Task: estimate the r2SCAN result for KCd2Zn2As2P [R-3m].
Answer: volume per atom 23.8 Å³ per atom

Task: estimate the r2SCAN result for Sc3Se3S [I4132].
Answer: volume per atom 22.0 Å³ per atom

Task: estimate the r2SCAN result for tetragonal Ca2MgAg3Zn4 [P-4m2].
Answer: volume per atom 20.4 Å³ per atom

Q: What does r2SCAN give for Fe2Rh3Ir5 [C2/m]?
A: The volume per atom is 13.7 Å³ per atom.

Task: estimate the r2SCAN result for monoclinic Li3Mg2BrO6 [C2/m].
Answer: volume per atom 9.3 Å³ per atom

Q: What does r2SCAN give for monoclinic MnPt2Zn6 [C2/m]?
A: The volume per atom is 14.2 Å³ per atom.

Q: What does r²SCAN+rVV10 give for Ag2HgSeI2 [Cmc21]?
A: The volume per atom is 31.8 Å³ per atom.

Task: estimate the r2SCAN result for AgAlP2S6 [Fdd2].
Answer: volume per atom 22.4 Å³ per atom

Q: What does r2SCAN give for cubic NaEuCoH6 [F-43m]?
A: The volume per atom is 9.9 Å³ per atom.

Q: What does r2SCAN give for tetragonal La2Ni3IrGe4 [P-4m2]?
A: The volume per atom is 17.4 Å³ per atom.

Task: estimate the r2SCAN result for Ba2MgAg [Cmcm].
Answer: volume per atom 36.8 Å³ per atom

Task: estimate the r²SCAN+rVV10 result for C6H7NO3 [P21/m].
Answer: volume per atom 8.9 Å³ per atom
In experiments on it, the volume is 9.54 Å³/atom (200 K, diffraction).

Task: estimate the r²SCAN+U result for tetragonal BaLa2Cr2O7 [I4/mmm].
Answer: volume per atom 13.1 Å³ per atom

Q: What does r2SCAN give for tetragonal YFe2Si2B [P4/mmm]?
A: The volume per atom is 13.5 Å³ per atom.

Task: estimate the r²SCAN+rVV10 result for rhombohedral Tl3Er3US8 [R-3m].
Answer: volume per atom 27.0 Å³ per atom

Q: What does r²SCAN+rVV10 give for LiBaYCl6 [P-31c]?
A: The volume per atom is 28.6 Å³ per atom.

Task: estimate the r2SCAN result for monoclinic Ba8Rh3Ag2 [C2/m].
Answer: volume per atom 41.8 Å³ per atom

Task: estimate the r2SCAN result for Sc2TiCo2 [C2/c].
Answer: volume per atom 16.5 Å³ per atom

Task: estimate the r2SCAN result for La6Ni3Ag [P21/m].
Answer: volume per atom 28.7 Å³ per atom

Q: What does r2SCAN give for MgAgAu2 [Fm-3m]?
A: The volume per atom is 17.5 Å³ per atom.

Q: What does r²SCAN+rVV10 give for monoclinic RbIn2UBr8 [P2/m]?
A: The volume per atom is 37.1 Å³ per atom.

Q: What does r2SCAN give for tetragonal La4YMg5 [P4/mmm]?
A: The volume per atom is 30.7 Å³ per atom.

Task: estimate the r2SCAN result for trigonal Fr2PuF6 [P-3m1].
Answer: volume per atom 21.8 Å³ per atom

Q: What does r2SCAN give for orthorhombic Ir6GaAl5 [Cmmm]?
A: The volume per atom is 13.5 Å³ per atom.

Q: What does r²SCAN+U give for tetragonal Rb2FeSbF6 [I4/mmm]?
A: The volume per atom is 18.6 Å³ per atom.

Task: estimate the r²SCAN+rVV10 result for cubic Tl2SeCl6 [Fm-3m].
Answer: volume per atom 26.0 Å³ per atom

Task: estimate the r²SCAN+rVV10 result for monoclinic K3BP2 [C2/c].
Answer: volume per atom 28.3 Å³ per atom
In the lab, it shows a volume of 29.20 Å³/atom (diffraction).

Q: What does r²SCAN+rVV10 give for La8Sb5As [I-4]?
A: The volume per atom is 31.6 Å³ per atom.

Q: What does r2SCAN give for orthorhombic AgCdVO4 [Pnma]?
A: The volume per atom is 13.4 Å³ per atom.
When it is measured, the volume is 13.29 Å³/atom (diffraction).

Q: What does r2SCAN give for Y2CoGa [Amm2]?
A: The volume per atom is 22.3 Å³ per atom.

Q: What does r2SCAN give for SrS4O13 [C2/c]?
A: The volume per atom is 13.5 Å³ per atom.

Q: What does r²SCAN+rVV10 give for KPdCl3 [C2/m]?
A: The volume per atom is 28.7 Å³ per atom.